{"compound": "Cd3SeTe2", "space_group": "P3m1", "system": "Bi substituting for Te (site 3 of 4), 1 in 12", "method": "LDA", "remark": "doubtful: the moment doesn't fit the electron count, so bands are partly filled on this k-mesh", "net spin magnetization integrated over the cell [μB]": 0.554, "maximum local spin moment [μB]": 0.199}
{"compound": "rhombohedral BiSbSe2Te", "space_group": "R3m, rhombohedral", "method": "PET-OMat-S+D3(BJ) (machine-learned potential)", "G_H [GPa]": 16.69, "polycrystalline Young's modulus (Hill) [GPa]": 42.47, "elastic modulus C11 [GPa]": 65.17, "elastic modulus C12 [GPa]": 20.30, "elastic modulus C13 [GPa]": 22.60, "elastic modulus C33 [GPa]": 32.85}
{"compound": "Cs2O", "system": "slab model of the (11-20) surface, thickness ≈ 8 Å", "method": "HSE06@PBE", "calculated smallest valence-to-conduction band gap at the same k-point [eV]": 1.904}
{"compound": "Hg2STe", "space_group": "R3m", "system": "(11-20) surface, 6.6 Å film", "method": "r²SCAN", "VBM depth below vacuum [eV]": 5.42}
{"compound": "wurtzite SiC", "method": "GGA-PBEsol", "mean atomic volume [Å3/atom]": 10.4, "measured": "volume = 10.34 Å³/atom (diffraction)"}
{"compound": "trigonal Ga2AlP2As", "space_group": "P3m1, trigonal", "system": "neutral vacant As site, calculated in a cell of 24 atoms", "method": "PBE+D3", "calculated widest band gap in the vicinity of the Fermi level [eV]": 0.337, "calculated HOMO-LUMO energy gap ΔE_HL [eV]": 0.000}
{"compound": "tetragonal Nb2SiC", "space_group": "P4/mmm, tetragonal", "system": "(110)-oriented surface, thickness t = 7.3 Å", "method": "optB88-vdW", "remark": "doubtful: it includes the strain energy of another functional's geometry", "E_surf [J m⁻²]": 0.63}
{"compound": "tetragonal Fe4Co", "space_group": "I4/mmm, tetragonal", "system": "(001)-oriented surface, thickness t = 14.1 Å", "method": "LDA", "remark": "doubtful: it includes the strain energy of another functional's geometry", "E_surf [J m⁻²]": 3.38}